Calculated properties

RPBE run on rock-salt HfN [Fm3̄m] finished: density of states within about 0.2 eV of the Fermi energy = 0.317 states/eV per atom, average v_F = 10.51 10⁵ m/s, intraband plasma frequency ω_p (isotropic average) = 9.020 eV, ρ_0λ averaged over transport directions = 6.694 10⁻¹⁶ Ω m²; vs experiment: HfN (Fm-3m): plasma energy 8.09 eV (film, 295 K, Drude-Lorentz fit to published optical spectra)
PBE+rVV10L run on CaF2-type CoSi₂ finished: density of states within about 0.2 eV of the Fermi energy = 0.348 states/eV per atom, average v_F = 7.418 10⁵ m/s
optB86b-vdW run on Ta2RhAl5 [P4/mmm] finished: density of states within about 0.2 eV of the Fermi energy = 0.586 states/eV per atom
PBE run on TaP [P6̄m2], in the unit cell of MoP finished: density of states within about 0.2 eV of the Fermi energy = 0.151 states/eV per atom, average v_F = 4.627 10⁵ m/s
LDA run on D022 TiAl3 [I4/mmm] finished: density of states within about 0.2 eV of the Fermi energy = 0.425 states/eV per atom, average v_F = 4.643 10⁵ m/s
LDA run on VWC [I4̄m2] finished: density of states within about 0.2 eV of the Fermi energy = 0.649 states/eV per atom
PBEsol run on MgLiBi [F4̄3m] finished: density of states within about 0.2 eV of the Fermi energy = 0.250 states/eV per atom, average v_F = 6.565 10⁵ m/s, shear modulus (VRH average) = 16.57 GPa, Hill-averaged Young's modulus = 43.24 GPa, C11 = 49.77 GPa, C12 = 30.45 GPa
PBEsol run on Zr₂HfC [P6₃/mmc], in the unit cell of Zr₂RuC finished: density of states within about 0.2 eV of the Fermi energy = 0.399 states/eV per atom